Computed values

compound; symmetry; system; theory; remark; result; measured
GeAs; Pbam, orthorhombic; -; HSE06; -; mean atomic volume 27 A^3/atom; -
HfTa3Ge4As3Se; P4mm, tetragonal; -; r2SCAN; -; formation energy from the elements -0.5 eV atom⁻¹; -
FeOF; Pnma, orthorhombic; -; r2SCAN+U; -; "maximum atomic magnetic moment μ_max 3.85 μB; saturation magnetic polarisation J_s 0.00 T; energy by which FM order is favored over the best competing order -114.7 meV per magnetic atom"; FeOF (tetragonal, P42/mnm): ordered moment = 4.8 μB (for Fe, neutron diffraction)
Cd2AsBr; I-42d, tetragonal; -; HSE06+D3; -; computed energy band gap 1.4 eV; -
YMg3Hf12C4N12; Im-3m, cubic; -; r2SCAN; -; reflectance contrast between polarisations at 555 nm 0 points; -
Mg4NiO5; R-3m, rhombohedral; temperature: 300; Boltzmann equation in PET-OMat, on a structure that the potential relaxed and DFT didn't; -; "mean ratio of phonon linewidth to phonon frequency at 300 K from the Boltzmann equation with MLIP force constants 1.11 %; four-phonon scattering fraction for heat-carrying phonons at 300 K (BTE, MLIP) 9.8 %; phonon MFP at 50% of cumulative κ_L at 300 K from the Boltzmann transport equation with an MLIP 17.6 nm"; -
Ca8Cr3IrV4O24; P-1; -; r2SCAN+U; -; bulk modulus K 195 GPa; -
rocksalt BaO; Fm-3m, cubic; -; r2SCAN with independent particles and HSE06's gap; -; "ν_d 26.2; variation of the optical absorption onset with polarisation 0.00 eV; high-frequency dielectric constant ε_∞ in the independent-particle approximation 3.69; theoretical maximum solar cell efficiency for a film 500 nm thick 1.0 %; optical absorption coefficient α at 589 nm 0.00 per μm"; electronic permittivity = 3.83 (rocksalt)
CdZn2Ge3As2P4 (105); I-42d, tetragonal; -; r2SCAN; -; γ_surf 0.8 J m-2; -
TiTc2Te; Fm-3m; -; r2SCAN; -; magnetic moment 0.0 μB per atom; -
K4Mg2TiNiAs4; I222, orthorhombic; -; r2SCAN; -; "shear elastic modulus 20 GPa; E-modulus 49 GPa"; -
Zr4RhH12; Im-3m, cubic; -; r2SCAN; -; magnetic moment 0.0 μB per atom; -
Si27As4; I-43m; (411) surface; r2SCAN; may be polar; γ_surf 1.4 J m-2; -
ordered LiTa0.25Nb0.75O3; R3, rhombohedral; -; HSE06; -; computed energy band gap 5.1 eV; LiTa0.25Nb0.75O3 (alloy, R3c): band gap = 4.1 eV (diffuse reflectance)
MgAu2O4 (120); P21/c, monoclinic; -; r2SCAN; -; γ_surf 0.4 J m-2; -
AgGaGeSiAs4; I-4, tetragonal; -; r2SCAN; -; "ρ 5.24 g/cm^3; E_hull (compound itself excluded from the hull) 61 meV per atom; atomisation energy per atom 3.33 eV atom⁻¹"; -